We ran PBEsol on HgZnLaMg2 (space group No. 63) and found that its V/N is 23.5 Å^3/atom. We ran PBEsol on half-Heusler GaPtTa and found that its V/N is 17.9 Å^3/atom. We ran LDA on PtGe2 (space group No. 58) and found that its V/N is 17.0 Å^3/atom. As measured, PtGe2 (Pnnm) has a volume of 17.39 Å³/atom (diffraction). We ran GFN1-xTB (tight binding) on GaAlAs2 (space group P3m1) and found that its V/N is 22.8 Å^3/atom. We ran SevenNet-0 (machine-learned potential) on HfZrMoPd (space group P4mm) (remark: doubtful: it relaxed to a cell whose proportions differ from the given one's by over 8%) and found that its V/N is 18.7 Å^3/atom. When Al3Ru2 (space group No. 139) is calculated with LDA, the V/N is 13.2 Å^3/atom. When RhAu3 (space group Pm-3m) is calculated with HSE06, the V/N is 16.5 Å^3/atom. We ran MACE-MPA-0 (machine-learned potential) on Ga3In2P3Se3 (space group No. 25) and found that its V/N is 25.0 Å^3/atom.